GGA-PBEsol run on cubic ScSr2SbO6 (space group Fm-3m) finished: average ε∞ = 4.248, polarization-averaged long-wavelength refractive index = 2.061, extraordinary minus ordinary refractive index = 0.000
LDA run on spinel Ge3N4 finished: average ε∞ = 6.880, polarization-averaged long-wavelength refractive index = 2.623, extraordinary minus ordinary refractive index = 0.000; vs lab value: refractive index 2.4 (Brillouin scattering combined with laser ultrasonics)
GGA-PBEsol run on Zr4PdPt3Ge4 (space group P-43m) (remark: doubtful) finished: average ε∞ = 17.62, polarization-averaged long-wavelength refractive index = 4.197
r²SCAN+D3(BJ) run on Ca2TeF2 (space group Fmmm) finished: average ε∞ = 4.584, polarization-averaged long-wavelength refractive index = 2.141
GGA-PBEsol run on orthorhombic BGaAl3As5 (space group Imm2) (remark: doubtful) finished: average ε∞ = 11.31, polarization-averaged long-wavelength refractive index = 3.363
GGA-PBEsol run on Cu2GaAlSe2S2 (space group P1) (remark: doubtful) finished: average ε∞ = 8.772, polarization-averaged long-wavelength refractive index = 2.962
r²SCAN run on Li2GeI4 (space group C2/m) finished: average ε∞ = 5.410, polarization-averaged long-wavelength refractive index = 2.326
AM05 run on trigonal BiBaSbO6 (space group P312), on the lattice of BaBiAsO6 finished: average ε∞ = 3.734, polarization-averaged long-wavelength refractive index = 1.932, extraordinary minus ordinary refractive index = -0.176
GGA-PBEsol run on monoclinic AlLuSi2O7 (space group C2) finished: average ε∞ = 3.306, polarization-averaged long-wavelength refractive index = 1.818
GGA-PBEsol run on chalcopyrite MgSiP2 (space group I-42d), +2% uniaxial strain along [110] (remark: doubtful) finished: average ε∞ = 8.963, polarization-averaged long-wavelength refractive index = 2.994; vs lab value: unstrained MgSiP2 (I-42d): electronic permittivity 7.423 (single crystal, in the basal plane, ellipsometry)
r²SCAN run on orthorhombic Be4Na4AsP3 (space group Imm2) finished: average ε∞ = 6.660, polarization-averaged long-wavelength refractive index = 2.581
GGA-PBEsol run on monoclinic K2I3Br (space group C2/m) finished: average ε∞ = 3.429, polarization-averaged long-wavelength refractive index = 1.852
GGA-PBEsol run on tetragonal NbTaAu2Ag4S8 (space group P-4m2) finished: average ε∞ = 5.837, polarization-averaged long-wavelength refractive index = 2.416
BLYP run on chalcopyrite AlAgTe2 (remark: doubtful) finished: average ε∞ = 8.489, polarization-averaged long-wavelength refractive index = 2.914
GGA-PBEsol run on monoclinic ZnCa2H3O3F3 (space group Cm) finished: average ε∞ = 2.458, polarization-averaged long-wavelength refractive index = 1.568
r²SCAN run on monoclinic AuRb3KICl2 (space group Pm) finished: average ε∞ = 2.706, polarization-averaged long-wavelength refractive index = 1.645
GGA-PBEsol run on tetragonal InCuSiSe4 (space group I-4) (remark: doubtful) finished: average ε∞ = 9.034, polarization-averaged long-wavelength refractive index = 3.006
GGA-PBEsol run on cubic Sr3BaCl8 (space group Pm-3m) finished: average ε∞ = 3.029, Tr(κL)/3 at 300 K = 1.938 W/m-K, Tr(κL)/3 at 300 K with zero isotopic mass variance = 1.949 W/m-K, polarization-averaged long-wavelength refractive index = 1.740, extraordinary minus ordinary refractive index = 0.000
r²SCAN+D3(BJ)-ATM run on rhombohedral MgBaS2O8 (space group R-3), -1.2% biaxial strain in the (10-10) plane finished: average ε∞ = 2.657, polarization-averaged long-wavelength refractive index = 1.630
GGA-PBEsol run on orthorhombic PbHf2SiO8 (space group Cmm2) (remark: doubtful) finished: average ε∞ = 5.420, polarization-averaged long-wavelength refractive index = 2.328
r²SCAN+D4 run on Mg6Se5S (space group P-62m) finished: average ε∞ = 5.665, polarization-averaged long-wavelength refractive index = 2.380, extraordinary minus ordinary refractive index = -0.002
AM05 run on rhombohedral RbB2NbO6 (space group R-3) finished: average ε∞ = 3.688, polarization-averaged long-wavelength refractive index = 1.920, extraordinary minus ordinary refractive index = -0.374; vs lab value: RbB2NbO6 (phase not stated): refractive index 1.802 (at 589 nm, greatest principal value)
r²SCAN run on Cs2Pt3Se4 (space group Fmmm) finished: average ε∞ = 6.242, polarization-averaged long-wavelength refractive index = 2.498
r²SCAN+D3(BJ)-ATM run on cubic BaO (space group F-43m) finished: average ε∞ = 3.555, polarization-averaged long-wavelength refractive index = 1.885, extraordinary minus ordinary refractive index = 0.000; vs lab value: BaO (Fm-3m): electronic permittivity 3.83, refractive index 1.883 (extrapolated to infinite wavelength)
r²SCAN+D3(BJ) run on rhombohedral WZnMgCaO6 (space group R3) finished: average ε∞ = 4.285, polarization-averaged long-wavelength refractive index = 2.070, extraordinary minus ordinary refractive index = 0.038
GGA-PBEsol run on triclinic Zn4CdBeS2TeSe3 (space group P1) finished: average ε∞ = 7.222, polarization-averaged long-wavelength refractive index = 2.687
LDA run on cubic HgMg3Te4 (space group P-43m) (remark: doubtful) finished: average ε∞ = 7.421, polarization-averaged long-wavelength refractive index = 2.724
GGA-PBEsol run on tetragonal ZnCd2Mg2Te5 (space group I-4m2) (remark: doubtful) finished: average ε∞ = 7.406, Tr(κL)/3 at 300 K = 3.900 W/m-K, lattice thermal conductivity perpendicular to the c axis at 300 K = 4.416 W/m-K, Tr(κL)/3 at 300 K with zero isotopic mass variance = 3.974 W/m-K, polarization-averaged long-wavelength refractive index = 2.721
GGA-PBEsol run on tetragonal Ag4Cl3Br (space group I-42m) (remark: doubtful) finished: average ε∞ = 4.417, polarization-averaged long-wavelength refractive index = 2.102
r²SCAN run on tetragonal Zn2SiTe4 (space group I-42m) finished: average ε∞ = 8.063, polarization-averaged long-wavelength refractive index = 2.840
GGA-PBEsol run on rhombohedral WLiNa2O3F3 (space group R3) finished: average ε∞ = 2.578, polarization-averaged long-wavelength refractive index = 1.606, extraordinary minus ordinary refractive index = -0.108
LDA run on tetragonal GaAlAs2O8 (space group I-4m2) finished: average ε∞ = 4.016, polarization-averaged long-wavelength refractive index = 2.004, extraordinary minus ordinary refractive index = 0.170